DFT results

compound	symmetry	system	method	remark	result	measured
YScTa2O8	P2	-	LDA	-	calculated electronic band gap 4.00 eV	-
Al2 Mo1	I4/mmm, No. 139	-	PBE	-	density of states within about 0.2 eV of the Fermi energy 0.935 states/eV per atom; average Fermi velocity 3.030 10⁵ m/s	-
ordered Sn₀.₅Si₀.₅O₂	C2, No. 5	uniaxial [100] strain of -1%	PBE	-	average volume per atom 18.7 Å³ per atom	-
Co1 Ni3 Si4 Ti4	Pm, No. 6	(001) plane strained biaxially by +1%	MACE-MPA-0 (machine-learned potential)	-	strain energy Es 2.085 meV per atom; average in-plane stress (σxx + σyy)/2 (tensile > 0) 2.494 GPa	-
Br1 F1 N2 Ti2	Pmm2, No. 25	-	SevenNet-0+D3(BJ) (machine-learned potential)	-	lowest ω_opt(Γ) (< 0 if imaginary) 60.88 cm^-1	-
Ga1 In2 O6 Y1	R3, No. 146	-	MACE-MPA-0 (machine-learned potential)	-	elastic stiffness coefficient c44 60.81 GPa; Poisson's ratio νH in the Hill approximation 0.324; aggregate compressional wave velocity VP 6.171 km s⁻¹; S-wave velocity of the polycrystalline material 3.150 km s⁻¹; Debye temperature from elastic constants 448.8 K	-
Al2 Lu1 O6 Y1	R32, No. 155	-	HSE06@PBE	-	calculated electronic band gap 7.26 eV	-
CsCoCl3	P63/mmc	-	PBE	doubtful	highest spin magnetic moment among all atomic sites 2.479 μ_B	ordered moment = 3.11 μB (for Co, extrapolated to 0 K, by neutron diffraction, on a single crystal)
Ba1 Cu1 F6 Ga1	P312, No. 149	-	PBE	-	ρ_calc 4.267 g/cc; nearest-neighbor distance averaged over all atoms 2.051 Å; lattice constant a 5.628 Å; lattice parameter c 5.456 Å; mean distance between the copper site and the 6 closest atoms 2.268 Å	-
Al4 In2 N5 Sb1	P3m1, No. 156	(0001) plane strained biaxially by -2%	rev-vdW-DF2	-	lattice constant a 3.142 Å; lattice parameter c 19.81 Å; ρ_calc 5.191 g/cc; nearest-neighbor distance averaged over all atoms 2.017 Å; shortest bond length from Sb to its first coordination sphere 2.755 Å; longest Sb bond length in the first coordination shell 2.755 Å	-
SiS₂ (silicon disulfide)	P4₂/mnm, No. 136	-	PET-OMAD-S (machine-learned potential)	-	formation energy from the elements -0.43 eV atom⁻¹	SiS2 (Ibam): formation enthalpy = -250.6 kJ/mol (298 K)
Ni4 O8 Si1 Ti1	F4̄3m, No. 216	-	HSE06	-	net magnetization 0.57 μB/atom	-